Relaxed structures from a DFT study of Ir on Si's site in Si2CN4 (Aea2)

They can include metastable forms and reference structures, such as a clean host or a free molecule. Learned potentials proposed many of the starting structures, and made any amorphous part.

A periodic cell (C12IrN48Si23, charge -4, atomic moments summing to 0.9 μB), relaxed in r2SCAN with forces of up to 0.13 eV/Å left:
84
Lattice="10.9346 0 0 5.4673 -6.963 -7.2743 5.4673 6.963 -7.2743" pbc="T T T"
C 16.405 0.036 -14.322
C 10.859 -0.002 -14.217
C 19.178 -0.003 -11.951
N 13.709 -1.239 -11.908
N 19.354 -1.198 -11.887
N 18.969 1.183 -11.95
C 13.66 -0.034 -11.797
N 13.608 1.157 -11.618
Si 7.638 -4.204 -9.716
Si 13.141 -4.114 -9.728
Si 15.899 -2.904 -9.696
Si 10.373 -2.841 -9.704
Si 11.548 2.814 -9.654
Si 16.981 2.788 -9.715
Si 8.79 4.094 -9.693
Si 14.275 4.146 -9.674
N 10.647 -1.171 -9.536
N 16.34 -1.236 -9.529
C 16.451 -0.042 -9.517
N 16.572 1.168 -9.47
C 10.935 -0.004 -9.44
N 11.198 1.169 -9.297
N 17.033 -3.991 -9.188
N 14.276 -3.031 -9.114
N 11.622 -3.773 -8.968
N 7.571 3.094 -8.955
N 8.878 -3.234 -8.949
N 13.053 3.203 -8.897
N 10.294 3.753 -8.91
N 15.795 3.781 -8.944
N 13.15 -1.153 -7.544
Si 14.204 -2.66 -7.369
Si 11.519 -4.082 -7.274
C 13.323 0.006 -7.269
Si 7.703 2.741 -7.277
Si 10.418 4.15 -7.256
Si 15.967 4.175 -7.259
Si 8.712 -2.957 -7.239
Si 13.192 2.806 -7.238
N 11.155 -5.74 -7.027
N 8.328 -1.282 -7.025
C 8.219 -0.086 -7.046
N 8.133 1.125 -7.01
N 10.723 5.809 -7.013
N 5.342 -5.783 -6.923
Ir 5.398 -3.713 -6.942
N 13.502 1.179 -6.946
N 5.511 5.705 -6.905
N 7.71 -4 -6.462
N 13.014 -3.711 -6.547
N 10.315 -3.118 -6.534
N 6.174 3.059 -6.546
N 11.668 3.233 -6.513
N 8.897 3.754 -6.539
N 14.426 3.778 -6.537
N 15.4 -1.947 -6.395
Si 13.235 -4.105 -4.897
Si 5.024 -2.786 -4.922
Si 6.002 2.723 -4.866
Si 8.718 4.123 -4.862
Si 14.254 4.128 -4.873
Si 7.709 -4.191 -4.822
Si 10.453 -2.82 -4.845
Si 11.494 2.857 -4.836
N 11.077 1.213 -4.677
C 10.956 0.015 -4.638
N 5.603 1.121 -4.568
N 10.82 -1.183 -4.548
C 5.563 -0.078 -4.36
N 7.528 3.085 -4.151
N 13.047 3.151 -4.154
N 10.251 3.831 -4.165
N 11.697 -3.782 -4.114
N 3.501 -3.221 -4.065
N 8.962 -3.186 -4.061
N 5.522 -1.253 -4.086
N 4.816 3.744 -4.108
N 6.253 -3.804 -4
N 2.728 1.134 -2.324
C 2.797 -0.062 -2.225
C 8.26 0.022 -2.154
N 2.88 -1.265 -2.083
N 8.491 -1.164 -2.108
N 8.021 1.205 -2.146

A periodic cell (C12IrN48Si23, charge -5), relaxed in r2SCAN with forces of up to 0.18 eV/Å left:
84
Lattice="10.9346 0 0 5.4673 -6.963 -7.2743 5.4673 6.963 -7.2743" pbc="T T T"
C 21.635 -0.075 -14.26
C 16.373 0.06 -14.315
N 13.561 -1.167 -11.955
N 19.532 -1.103 -11.866
C 19.211 0.058 -11.9
N 18.878 1.217 -11.858
C 13.506 0.022 -11.771
N 13.429 1.205 -11.525
N 15.698 -2.908 -11.444
Si 7.725 -4.253 -9.723
Si 13.206 -4.143 -9.683
Si 10.523 -2.816 -9.743
Si 16.929 2.768 -9.702
Si 15.972 -3.019 -9.634
N 10.958 -1.17 -9.57
Si 11.448 2.86 -9.62
Si 8.713 4.144 -9.632
Si 14.23 4.126 -9.63
N 16.22 -1.243 -9.454
C 16.423 -0.067 -9.478
C 11.009 0.027 -9.466
N 16.614 1.144 -9.448
N 11.055 1.228 -9.31
N 9.06 -3.199 -9.054
N 11.7 -3.774 -8.943
N 14.362 -3.178 -8.93
N 7.511 3.127 -8.938
N 12.968 3.212 -8.878
N 15.735 3.724 -8.916
N 10.232 3.807 -8.867
Ir 6.397 -4.037 -7.993
Si 8.522 -2.931 -7.43
Si 11.453 -4.055 -7.259
Si 14.22 -2.73 -7.262
N 13.507 -1.133 -7.268
Si 7.7 2.772 -7.266
N 8.304 -1.224 -7.161
Si 13.108 2.892 -7.169
Si 10.413 4.157 -7.177
Si 15.952 4.151 -7.25
C 8.223 -0.032 -7.115
C 13.525 0.063 -7.122
N 15.937 -5.871 -6.995
N 11.123 -5.716 -7.013
N 8.178 1.181 -7.006
N 10.69 5.837 -7.018
N 13.537 1.263 -6.943
N 5.559 5.668 -6.926
N 10.211 -3.117 -6.561
N 12.971 -3.713 -6.502
N 6.173 3.053 -6.532
N 8.856 3.812 -6.522
N 14.403 3.842 -6.533
N 7.617 -3.847 -6.351
N 15.64 -2.782 -6.436
N 11.643 3.283 -6.405
N 11.011 1.19 -4.996
Si 10.338 -2.799 -4.877
Si 8.717 4.221 -4.852
Si 14.304 4.188 -4.857
Si 7.614 -4.145 -4.756
Si 13.119 -4.09 -4.843
Si 4.898 -2.768 -4.815
C 10.849 0.021 -4.77
Si 6.074 2.779 -4.849
N 5.741 1.153 -4.558
N 10.678 -1.167 -4.547
Si 11.45 2.836 -4.517
C 5.499 -0.018 -4.407
N 5.271 -1.183 -4.188
N 11.588 -3.761 -4.1
N 7.578 3.152 -4.096
N 13.107 3.261 -4.135
N 4.902 3.801 -4.148
N 6.101 -3.762 -4.013
N 3.396 -3.19 -4.019
N 8.871 -3.178 -4.023
N 11.262 2.37 -2.718
N 3.049 1.125 -2.626
C 2.93 -0.04 -2.359
N 7.99 1.153 -2.211
N 2.818 -1.219 -2.059
C 8.243 -0.018 -2.136
N 8.453 -1.203 -2.02

A periodic cell (C12IrN48Si23, charge -5), relaxed in r2SCAN with forces of up to 0.16 eV/Å left:
84
Lattice="10.9346 0 0 5.4673 -6.963 -7.2743 5.4673 6.963 -7.2743" pbc="T T T"
C 16.388 0.017 -14.357
N 12.515 0.236 -13.5
C 13.255 0.117 -12.328
N 13.613 -1.083 -11.87
C 19.129 -0.023 -11.901
N 18.926 1.168 -11.891
N 19.321 -1.211 -11.845
N 13.611 1.267 -11.752
Si 11.451 2.818 -9.751
Si 13.135 -4.115 -9.709
Si 10.365 -2.862 -9.726
Si 15.864 -2.92 -9.658
Si 16.897 2.762 -9.689
Si 8.7 4.108 -9.675
Si 14.188 4.13 -9.708
Si 7.631 -4.342 -9.597
N 10.749 -1.211 -9.582
C 10.932 -0.022 -9.547
N 16.279 -1.265 -9.373
C 16.435 -0.078 -9.436
N 16.638 1.119 -9.425
N 11.088 1.174 -9.446
N 16.982 -4.024 -9.171
N 11.608 -3.785 -8.954
N 8.879 -3.222 -8.972
N 14.311 -3.162 -8.935
N 7.477 3.147 -8.936
N 12.933 3.211 -8.943
N 10.212 3.725 -8.932
N 15.672 3.704 -8.942
Ir 6.613 -5.246 -7.461
Si 11.466 -4.113 -7.268
Si 8.739 -2.787 -7.306
Si 14.146 -2.697 -7.268
N 13.281 -1.167 -7.335
N 8.698 -1.059 -7.254
Si 13.097 2.855 -7.264
Si 10.365 4.142 -7.272
Si 15.874 4.224 -7.277
C 13.38 0.025 -7.19
Si 7.648 2.852 -7.248
C 8.36 0.084 -7.12
N 10.786 5.782 -7.103
N 16.225 5.797 -7.145
C 6.119 6.799 -7.126
N 11.091 -5.754 -7.022
N 13.466 1.223 -6.995
N 8.062 1.245 -6.939
N 12.977 -3.785 -6.519
N 7.516 -3.505 -6.494
N 10.286 -3.129 -6.528
N 15.547 -2.596 -6.457
N 6.121 3.147 -6.533
N 11.586 3.212 -6.496
N 8.851 3.85 -6.532
N 14.333 3.809 -6.541
Si 7.633 -4.147 -4.943
Si 13.125 -4.141 -4.851
Si 4.89 -2.718 -4.861
Si 6.013 2.809 -4.861
Si 10.377 -2.81 -4.837
Si 11.419 2.89 -4.783
Si 14.172 4.092 -4.85
Si 8.637 4.355 -4.844
N 10.836 -1.182 -4.563
C 10.909 0.028 -4.619
N 5.722 1.163 -4.631
N 10.98 1.231 -4.642
C 5.47 0.002 -4.416
N 11.595 -3.811 -4.092
N 6.104 -3.741 -4.124
N 3.389 -3.219 -4.054
N 8.86 -3.097 -4.102
N 5.238 -1.153 -4.149
N 7.507 3.199 -4.105
N 12.968 3.159 -4.108
N 4.758 3.722 -4.117
N 10.181 3.894 -4.121
N 2.972 1.097 -2.73
C 2.906 -0.067 -2.415
C 8.198 0.002 -2.181
N 7.987 1.191 -2.199
N 2.86 -1.238 -2.09
N 8.375 -1.189 -2.12

A periodic cell (C12IrN48Si23, charge -2, atomic moments summing to 0.8 μB), relaxed in r2SCAN with forces of up to 0.39 eV/Å left:
84
Lattice="10.9346 0 0 5.4673 -6.963 -7.2743 5.4673 6.963 -7.2743" pbc="T T T"
C 16.406 0.029 -14.325
C 21.603 0.123 -14.282
C 13.661 0.01 -11.852
N 13.957 -1.162 -11.845
N 19.39 -1.138 -11.833
C 19.089 0.029 -11.822
N 13.372 1.177 -11.781
N 18.743 1.179 -11.707
Si 7.738 -4.158 -9.722
Si 13.175 -4.121 -9.701
Si 10.445 -2.791 -9.71
Si 16.923 2.806 -9.694
Si 11.483 2.867 -9.713
Si 8.725 4.128 -9.686
Si 14.213 4.138 -9.723
Si 15.959 -2.896 -9.645
N 10.831 -1.16 -9.468
C 10.963 0.038 -9.487
C 16.422 -0.03 -9.466
N 16.331 -1.232 -9.438
N 11.093 1.237 -9.443
N 16.502 1.18 -9.441
N 17.168 -3.904 -9.023
N 11.659 -3.755 -8.951
N 8.94 -3.156 -8.977
N 15.721 3.798 -8.964
N 14.397 -3.185 -8.949
N 7.519 3.142 -8.941
N 12.994 3.196 -8.944
N 10.255 3.803 -8.937
Si 11.482 -4.104 -7.271
Si 8.71 -2.841 -7.299
Si 14.234 -2.802 -7.263
Si 7.675 2.835 -7.257
Si 13.202 2.865 -7.267
Si 10.432 4.16 -7.268
Si 15.94 4.294 -7.309
Ir 5.866 -4.901 -7.211
N 5.533 5.873 -7.197
N 8.356 -1.184 -7.063
N 13.679 -1.169 -7.15
C 13.646 0.034 -7.091
N 11.065 -5.735 -7.036
C 8.189 0.008 -7.041
N 8.026 1.205 -6.959
N 13.604 1.243 -6.985
N 10.809 5.792 -7.011
N 15.284 -5.983 -6.559
N 7.589 -3.865 -6.573
N 12.988 -3.775 -6.511
N 10.268 -3.12 -6.548
N 15.701 -3.046 -6.51
N 6.17 3.239 -6.53
N 11.668 3.205 -6.529
N 8.922 3.793 -6.516
N 14.402 3.888 -6.549
Si 7.621 -4.147 -4.913
Si 4.906 -2.782 -4.873
Si 10.382 -2.804 -4.861
Si 6.034 2.853 -4.867
Si 14.253 4.199 -4.866
Si 13.116 -4.143 -4.835
Si 11.53 2.839 -4.847
Si 8.792 4.163 -4.832
N 10.689 -1.161 -4.566
C 5.425 0.04 -4.572
C 10.955 0.013 -4.621
N 5.681 1.219 -4.633
N 11.216 1.19 -4.627
N 5.159 -1.13 -4.45
N 6.159 -3.692 -4.093
N 11.605 -3.739 -4.088
N 3.418 -3.22 -4.07
N 8.878 -3.209 -4.12
N 7.547 3.214 -4.103
N 13.05 3.212 -4.132
N 4.83 3.823 -4.113
N 10.296 3.77 -4.088
N 2.8 1.186 -2.324
N 8.367 -1.192 -2.197
C 2.814 -0.016 -2.243
C 8.207 0.003 -2.235
N 8.026 1.194 -2.234
N 2.85 -1.22 -2.125

A periodic cell (C12IrN48Si23, charge -2, atomic moments summing to 2.5 μB), relaxed in r2SCAN with forces of up to 0.30 eV/Å left:
84
Lattice="10.9346 0 0 5.4673 -6.963 -7.2743 5.4673 6.963 -7.2743" pbc="T T T"
C 21.552 0.091 -14.404
C 16.385 0.054 -14.322
N 13.86 -1.155 -11.915
N 19.42 -1.13 -11.866
C 19.142 0.043 -11.877
C 13.678 0.031 -11.801
N 18.838 1.205 -11.789
N 13.5 1.211 -11.613
Si 7.694 -4.186 -9.741
Si 13.148 -4.107 -9.704
Si 15.932 -2.906 -9.666
Si 10.391 -2.797 -9.684
Si 16.934 2.789 -9.696
Si 11.498 2.858 -9.693
Si 8.734 4.118 -9.679
Si 14.241 4.176 -9.682
C 16.44 -0.055 -9.462
N 16.526 1.155 -9.469
N 16.348 -1.258 -9.403
N 10.725 -1.153 -9.426
C 10.926 0.036 -9.447
N 11.119 1.226 -9.405
N 17.089 -3.993 -9.1
N 11.638 -3.729 -8.941
N 8.884 -3.197 -8.946
N 14.38 -3.186 -8.949
N 7.533 3.113 -8.947
N 13.008 3.221 -8.937
N 10.267 3.806 -8.94
N 15.75 3.789 -8.947
Si 11.478 -4.08 -7.262
Si 8.693 -2.88 -7.257
Si 14.256 -2.803 -7.262
Si 7.684 2.802 -7.26
Si 13.202 2.878 -7.262
Si 10.42 4.177 -7.273
Si 15.963 4.277 -7.29
Ir 5.923 -4.898 -7.157
N 15.15 -6.012 -7.111
N 13.762 -1.154 -7.142
C 13.671 0.045 -7.089
N 5.574 5.852 -7.099
N 11.068 -5.713 -7.017
N 8.262 -1.236 -7.028
C 8.155 -0.036 -7.026
N 8.047 1.17 -6.965
N 13.571 1.25 -6.987
N 10.761 5.819 -7.024
N 7.638 -3.939 -6.484
N 12.981 -3.728 -6.508
N 10.27 -3.095 -6.527
N 15.719 -3.088 -6.502
N 6.175 3.196 -6.528
N 11.671 3.247 -6.534
N 8.913 3.782 -6.526
N 14.418 3.88 -6.549
Si 4.933 -2.794 -4.867
Si 6.02 2.848 -4.856
Si 11.511 2.884 -4.854
Si 8.759 4.176 -4.853
Si 14.258 4.198 -4.872
Si 7.684 -4.146 -4.82
Si 13.136 -4.116 -4.845
Si 10.408 -2.768 -4.841
N 10.765 -1.137 -4.557
C 5.448 0.031 -4.559
C 10.964 0.052 -4.628
N 5.658 1.22 -4.592
N 11.161 1.239 -4.649
N 5.229 -1.151 -4.462
N 6.173 -3.722 -4.078
N 11.621 -3.743 -4.089
N 3.434 -3.204 -4.067
N 8.901 -3.135 -4.086
N 7.528 3.23 -4.104
N 13.041 3.23 -4.143
N 4.816 3.819 -4.092
N 10.272 3.827 -4.114
N 2.776 1.164 -2.364
C 2.798 -0.036 -2.256
N 7.948 1.193 -2.304
C 8.204 0.022 -2.212
N 2.84 -1.236 -2.115
N 8.431 -1.159 -2.099

A periodic cell (C12IrN48Si23, charge -5), relaxed in r2SCAN with forces of up to 0.30 eV/Å left:
84
Lattice="10.9346 0 0 5.4673 -6.963 -7.2743 5.4673 6.963 -7.2743" pbc="T T T"
C 16.404 0.064 -14.347
C 10.751 -0.012 -13.815
N 20.498 0.522 -13.381
C 19.592 0.182 -12.378
N 19.473 -1.074 -11.957
N 13.806 -1.174 -11.891
N 18.817 1.135 -11.862
C 13.649 0.019 -11.762
N 13.504 1.198 -11.553
Si 7.694 -4.142 -9.803
Si 13.187 -4.1 -9.708
Si 15.981 -2.899 -9.7
Si 10.415 -2.776 -9.738
Si 16.935 2.809 -9.739
Si 11.49 2.917 -9.682
Si 8.71 4.145 -9.69
Si 14.235 4.139 -9.745
N 16.287 -1.204 -9.47
N 10.778 -1.126 -9.478
C 16.409 -0.008 -9.485
C 10.926 0.072 -9.511
N 11.082 1.27 -9.464
N 16.486 1.205 -9.415
N 17.122 -3.947 -9.233
N 11.669 -3.705 -8.977
N 8.929 -3.195 -8.995
N 14.411 -3.167 -8.978
N 7.521 3.13 -8.952
N 15.759 3.829 -8.977
N 13.014 3.211 -8.93
N 10.241 3.834 -8.917
Si 11.514 -4.055 -7.294
Si 8.669 -2.945 -7.298
Si 14.282 -2.767 -7.284
N 13.643 -1.149 -7.276
Si 7.683 2.78 -7.281
Si 13.186 2.876 -7.257
Si 10.407 4.192 -7.255
Si 15.955 4.26 -7.287
N 11.122 -5.712 -7.125
N 8.329 -1.248 -7.077
C 8.217 -0.052 -7.078
C 13.586 0.044 -7.136
N 8.124 1.161 -7.015
N 13.499 1.241 -6.957
N 5.613 5.769 -6.976
N 10.733 5.836 -6.994
N 7.593 -3.96 -6.57
N 10.272 -3.122 -6.565
N 6.174 3.126 -6.551
N 14.427 3.819 -6.589
Ir 5.579 -5.08 -6.473
N 13.012 -3.717 -6.549
N 15.732 -2.832 -6.49
N 11.65 3.246 -6.538
N 8.893 3.782 -6.541
Si 7.517 -4.233 -4.936
Si 13.18 -4.221 -4.873
Si 10.375 -2.828 -4.867
Si 6.039 2.84 -4.866
Si 8.761 4.182 -4.87
Si 14.281 4.319 -4.93
Si 4.9 -2.759 -4.844
Si 11.547 2.896 -4.836
C 10.936 0.039 -4.675
N 11.151 1.229 -4.68
N 10.707 -1.149 -4.634
N 5.754 1.209 -4.576
C 5.413 0.052 -4.485
N 5.079 -1.091 -4.327
N 13.118 3.216 -4.232
N 10.275 3.852 -4.162
N 11.637 -3.748 -4.127
N 3.411 -3.193 -4.061
N 8.878 -3.21 -4.127
N 7.565 3.195 -4.119
N 4.844 3.807 -4.127
N 6.209 -3.532 -3.994
N 2.812 1.186 -2.431
C 2.8 -0.006 -2.278
N 8.374 -1.179 -2.206
C 8.206 0.015 -2.217
N 8.009 1.206 -2.194
N 2.812 -1.209 -2.103

A periodic cell (C12IrN48Si23, atomic moments summing to 0.8 μB), relaxed in r2SCAN:
84
Lattice="10.9346 0 0 5.4673 -6.963 -7.2743 5.4673 6.963 -7.2743" pbc="T T T"
C 16.408 0.015 -14.327
C 21.453 -0.123 -14.098
N 19.357 -1.17 -11.905
C 13.651 0.017 -11.885
C 19.104 0.009 -11.869
N 13.383 1.191 -11.858
N 13.904 -1.161 -11.849
N 18.839 1.18 -11.771
Si 7.749 -4.125 -9.726
Si 13.184 -4.143 -9.72
Si 10.477 -2.788 -9.732
Si 15.908 -2.789 -9.708
Si 16.946 2.835 -9.723
Si 11.474 2.853 -9.716
Si 8.73 4.147 -9.694
Si 14.216 4.142 -9.71
N 10.874 -1.17 -9.472
C 10.971 0.032 -9.502
C 16.377 0.032 -9.478
N 11.065 1.233 -9.47
N 16.507 1.229 -9.474
N 16.229 -1.162 -9.42
N 11.674 -3.772 -8.968
N 17.184 -3.711 -9.031
N 8.969 -3.16 -8.993
N 14.403 -3.194 -8.955
N 7.526 3.16 -8.954
N 12.994 3.179 -8.96
N 10.26 3.821 -8.956
N 15.735 3.797 -8.96
Ir 5.858 -4.45 -7.25
Si 11.485 -4.136 -7.292
Si 8.772 -2.81 -7.323
Si 14.174 -2.8 -7.292
Si 7.709 2.806 -7.282
Si 13.143 2.817 -7.285
Si 15.893 4.072 -7.282
Si 10.425 4.162 -7.278
N 8.359 -1.193 -7.077
N 13.66 -1.208 -7.07
C 8.249 0.005 -7.068
C 13.604 -0.004 -7.074
N 11.058 -5.749 -7.043
N 8.144 1.205 -6.997
N 13.534 1.198 -7.019
N 5.373 5.691 -6.962
N 10.819 5.779 -7.002
N 15.672 -5.908 -6.647
N 7.618 -3.814 -6.562
N 10.289 -3.132 -6.551
N 13.003 -3.821 -6.536
N 15.683 -3.017 -6.498
N 6.182 3.12 -6.542
N 11.636 3.179 -6.532
N 8.901 3.817 -6.542
N 14.375 3.771 -6.543
Si 7.671 -4.121 -4.877
Si 13.137 -4.145 -4.851
Si 10.405 -2.79 -4.868
Si 6.05 2.828 -4.855
Si 8.777 4.176 -4.864
Si 14.249 4.163 -4.873
Si 4.927 -2.764 -4.817
Si 11.511 2.837 -4.847
N 10.693 -1.15 -4.597
C 10.935 0.03 -4.607
N 11.169 1.212 -4.552
N 5.204 -1.14 -4.462
C 5.447 0.038 -4.535
N 5.677 1.219 -4.533
N 6.173 -3.716 -4.11
N 11.635 -3.725 -4.111
N 3.423 -3.193 -4.086
N 8.908 -3.196 -4.106
N 7.562 3.205 -4.116
N 13.05 3.177 -4.132
N 4.84 3.821 -4.135
N 10.291 3.817 -4.116
N 2.831 -1.198 -2.152
N 8.371 -1.2 -2.157
C 2.719 0.003 -2.167
C 8.227 -0.004 -2.216
N 8.082 1.192 -2.216
N 2.586 1.203 -2.108

A periodic cell (C12IrN48Si23, charge -4, atomic moments summing to 0.9 μB), relaxed in r2SCAN with forces of up to 0.20 eV/Å left:
84
Lattice="10.9346 0 0 5.4673 -6.963 -7.2743 5.4673 6.963 -7.2743" pbc="T T T"
C 16.397 0.059 -14.33
C 10.68 0.032 -14.152
N 20.708 0.618 -13.329
C 19.715 0.229 -12.385
N 19.606 -1.037 -12.041
N 13.877 -1.156 -11.878
N 18.94 1.164 -11.866
C 13.633 0.027 -11.811
N 13.397 1.2 -11.665
Si 7.655 -4.146 -9.716
Si 13.159 -4.105 -9.698
Si 15.954 -2.939 -9.651
Si 10.389 -2.803 -9.703
Si 16.947 2.767 -9.719
Si 11.467 2.876 -9.707
Si 14.235 4.132 -9.71
Si 8.714 4.157 -9.693
N 16.358 -1.269 -9.461
N 10.752 -1.153 -9.462
C 16.472 -0.071 -9.48
C 10.908 0.042 -9.489
N 16.56 1.14 -9.427
N 11.076 1.239 -9.44
N 17.07 -4.014 -9.032
N 11.642 -3.737 -8.955
N 14.371 -3.149 -8.975
N 15.733 3.742 -8.964
N 8.895 -3.186 -8.948
N 7.525 3.144 -8.946
N 12.984 3.211 -8.948
N 10.242 3.819 -8.932
Si 11.496 -4.063 -7.269
Si 8.679 -2.902 -7.256
Si 14.229 -2.754 -7.284
N 13.563 -1.151 -7.284
Si 7.686 2.81 -7.268
Si 13.165 2.873 -7.268
Si 10.409 4.186 -7.268
Si 15.931 4.227 -7.295
C 13.532 0.042 -7.151
N 5.519 5.786 -7.194
N 11.102 -5.713 -7.061
Ir 5.419 -4.993 -7.044
N 8.334 -1.216 -7.031
C 8.211 -0.021 -7.046
N 8.104 1.189 -6.997
N 13.475 1.24 -6.976
N 10.745 5.828 -7.013
N 14.406 3.796 -6.561
N 7.591 -3.907 -6.523
N 12.994 -3.719 -6.531
N 10.277 -3.106 -6.535
N 15.698 -2.822 -6.514
N 6.178 3.171 -6.531
N 11.645 3.248 -6.523
N 8.902 3.801 -6.522
Si 13.195 -4.202 -4.866
Si 7.62 -4.135 -4.895
Si 4.91 -2.74 -4.863
Si 6.019 2.85 -4.855
Si 14.269 4.319 -4.901
Si 10.42 -2.814 -4.845
Si 11.535 2.889 -4.834
Si 8.762 4.174 -4.84
N 11.222 1.214 -4.653
N 10.755 -1.157 -4.567
C 10.99 0.029 -4.63
N 5.737 1.206 -4.62
C 5.464 0.038 -4.494
N 5.203 -1.122 -4.304
N 11.645 -3.785 -4.109
N 6.158 -3.672 -4.074
N 8.901 -3.184 -4.104
N 3.408 -3.145 -4.076
N 7.538 3.209 -4.104
N 13.04 3.306 -4.129
N 4.807 3.777 -4.091
N 10.261 3.788 -4.107
N 2.778 1.195 -2.418
C 2.791 0.002 -2.258
N 8.42 -1.18 -2.17
C 8.221 0.01 -2.21
N 7.996 1.196 -2.215
N 2.842 -1.197 -2.08

A periodic cell (C12IrN48Si23, charge -3), relaxed in r2SCAN with forces of up to 0.21 eV/Å left:
84
Lattice="10.9346 0 0 5.4673 -6.963 -7.2743 5.4673 6.963 -7.2743" pbc="T T T"
C 16.395 0.047 -14.311
C 10.829 0.053 -14.212
N 20.86 0.731 -13.447
C 19.801 0.286 -12.464
N 19.798 -0.977 -12.162
N 19.021 1.198 -11.964
N 13.895 -1.177 -11.86
C 13.63 0.001 -11.808
N 13.372 1.172 -11.678
Si 7.671 -4.146 -9.728
Si 13.144 -4.118 -9.681
Si 10.382 -2.802 -9.689
Si 16.937 2.757 -9.717
Si 11.443 2.869 -9.696
Si 14.211 4.123 -9.718
Si 8.697 4.165 -9.674
Si 15.944 -2.953 -9.627
C 16.472 -0.089 -9.475
C 10.891 0.039 -9.462
N 16.358 -1.288 -9.449
N 10.732 -1.156 -9.431
N 16.572 1.121 -9.44
N 11.056 1.235 -9.42
N 17.092 -4.014 -8.983
N 15.715 3.731 -8.975
N 11.625 -3.743 -8.945
N 8.879 -3.183 -8.942
N 14.373 -3.184 -8.942
N 7.511 3.14 -8.938
N 12.965 3.21 -8.949
N 10.226 3.82 -8.923
Si 11.465 -4.074 -7.263
Si 8.626 -2.912 -7.263
Si 14.214 -2.732 -7.27
N 13.598 -1.124 -7.281
Si 7.669 2.801 -7.258
Si 13.167 2.888 -7.268
Si 10.399 4.178 -7.257
Si 15.929 4.24 -7.315
N 5.565 5.806 -7.277
C 13.568 0.069 -7.144
N 11.109 -5.726 -7.04
Ir 5.64 -4.933 -7.041
N 8.257 -1.247 -6.995
C 8.145 -0.047 -7.024
N 8.042 1.163 -6.992
N 13.517 1.266 -6.969
N 10.74 5.816 -6.99
N 14.399 3.838 -6.568
N 7.507 -3.959 -6.542
N 12.956 -3.677 -6.525
N 10.207 -3.152 -6.527
N 15.683 -2.857 -6.492
N 6.164 3.197 -6.521
N 11.641 3.239 -6.521
N 8.899 3.77 -6.503
Si 7.587 -4.168 -4.874
Si 13.182 -4.166 -4.873
Si 14.286 4.353 -4.907
Si 10.395 -2.827 -4.847
Si 4.889 -2.723 -4.841
Si 6.003 2.859 -4.847
Si 11.537 2.878 -4.836
Si 8.761 4.144 -4.821
N 10.75 -1.17 -4.589
C 11.011 0.013 -4.635
N 5.701 1.218 -4.62
N 11.276 1.192 -4.642
C 5.451 0.047 -4.49
N 5.211 -1.118 -4.295
N 11.624 -3.808 -4.114
N 6.125 -3.695 -4.073
N 8.866 -3.201 -4.12
N 3.382 -3.121 -4.062
N 7.522 3.201 -4.086
N 13.022 3.371 -4.117
N 10.255 3.742 -4.077
N 4.794 3.789 -4.078
N 2.783 1.2 -2.453
C 2.79 0.009 -2.266
N 8.416 -1.188 -2.184
C 8.211 0 -2.211
N 7.992 1.187 -2.194
N 2.834 -1.185 -2.062
